Computed values

Co1 Fe1, thin film exposing the (11-20) face, approximately 9 Å thick, with Mo on the outermost Fe sites by r²SCAN+rVV10 (remark: doubtful) → computed band gap 0.00 eV
cubic Li1 Na1 Se1 (110) (space group No. 216), 18.4 Å thick layer by SCAN (remark: doubtful: the cells may differ in a second way, such as a distortion that only some of them made, so their differences needn't come from the stated change) → conduction band minimum below the vacuum level 1.86 eV
Pb2Ti2P3F3 (space group P2/m), C substituting for P (site 1 of 2), 1 in 9 by LDA → average DOS within approximately ±0.4 eV of the Fermi level 0.409 states/eV per atom
Al2 In1 P3, thin film exposing the (010) face, thickness ≈ 12 Å, indexed as {110} in the underlying cubic cell, As substituted for the outermost P by HSE06@PBE → computed minimum direct energy gap 2.405 eV
monoclinic ordered GeS0.5Se0.5 (space group No. 11), two-dimensional (2D) nanosheet, 2-layer-thick film by MS2 → ionization energy 4.78 eV; vs measured: GeS0.5Se0.5 (alloy, Pnma): ionisation energy 5.6 eV (XPS)
Bi2 Se1 Te2, two-dimensional (2D) nanosheet by HSEsol → ionization energy 6.00 eV
cubic HgTe (space group No. 216) by PBEsol (remark: doubtful) → G_VRH 11.49 GPa, isotropic Young's modulus in the Voigt–Reuss–Hill (VRH) scheme 31.60 GPa, elastic stiffness constant C11 50.23 GPa, elastic stiffness constant C12 37.96 GPa, elastic stiffness constant C44 17.47 GPa, ν (Hill average) 0.375; vs measured: shear modulus 14.7 GPa, Young's modulus 39.4 GPa (290 K, Hill average from single-crystal stiffnesses), C11 53.61 GPa (sphalerite, 300 K), C12 36.76 GPa (single crystal, 290 K, ultrasonic), C44 20.4 GPa (single crystal, 290 K), Poisson's ratio 0.344 (isotropic average of measured elastic constants)
monoclinic ordered Ge0.5Si0.5O2 (001) (space group No. 4), 7.0 Å thick layer by PBE0@PBE → ionization energy 9.90 eV